Crystal, Symmetry, Case, Theory, Remark, Result, measured
ferric antimonate, "I41md, #109", -, r2SCAN+U, -, bulk modulus 206 GPa, -
Cr5Al2C3, "R-3m, #166", -, r2SCAN meta-GGA, -, largest atomic moment 1.64 μB; magnetisation 0.00 T; size of the spin polarisation at Fermi level 0.00 %; lead of parallel spins over the best other order -63 meV per magnetic atom, -
Hf4ZrN5 (001) surface, "I4/m, #87", -, r2SCAN meta-GGA, "on (001), O next to Hf, H to N", energy of H2O's fragments side by side in r2SCAN -0.98 eV, -
RbInTe, "Pnma, #62", -, HSE06+D3, -, energy of formation -0.67 eV per atom, -
Hf2Ag (101) surface, "I4/mcm, #140", -, r2SCAN+rVV10, -, surface energy 1.87 J/m², -
arsenopyrite-type RuSbS, -, neutral V_Sb center, r2SCAN+rVV10, -, change of the net moment by a vacancy 0.96 μB, -
EuMgPd, "Pnma, #62", Al_i center, r2SCAN meta-GGA, "with one Pd atom pushed out of its site, with the framework broken", binding energy of one added Al atom -1.30 eV, -
K4TeO5 (110) surface, "I4, #79", -, r2SCAN meta-GGA, -, ionization potential 3.23 eV, -
HeW44Mo20, Cm, no spin, r2SCAN meta-GGA, -, density 16.33 g/cm³; cohesive energy 7.04 eV/atom; states at Fermi level 0.478 per eV per atom, -
RbNaZnP2O7, "P21/c, #14", -, r2SCAN meta-GGA, -, theoretical band gap 5.02 eV, -
Zr4CN3, Pm-3m, "(100) surface, slab: large", RPBE, -, adsorption energy of H by RPBE 0.02 eV; adsorption energy of N by RPBE -0.23 eV; adsorption energy of H less that of N by RPBE 0.254 eV, -
Fe8Co, "R-3, #148", -, r2SCAN meta-GGA, -, bulk modulus 180 GPa, -
GaAl2N3, Cmc21, -, DD-r2SCANH with spin-orbit coupling, -, excess of the least direct gap over the band gap by DD-r2SCANH 0.00 eV, -
hexagonal digallium trisulfide, "P61, #169", -, r2SCAN meta-GGA, -, volume 22.0 Å³ per atom, "Ga2S3 (Cc): volume 21.34 Å³/atom (294 K, diffraction)"
orthorhombic perovskite SrOsO3, -, -, r2SCAN meta-GGA, -, largest atomic moment 0.99 μB; magnetisation 0.38 T; size of the spin polarisation at Fermi level 93 %; lead of parallel spins over the best other order 45 meV per magnetic atom, -
B20 CoSi, P213, -, r2SCANh, -, volume 10.4 Å³ per atom, -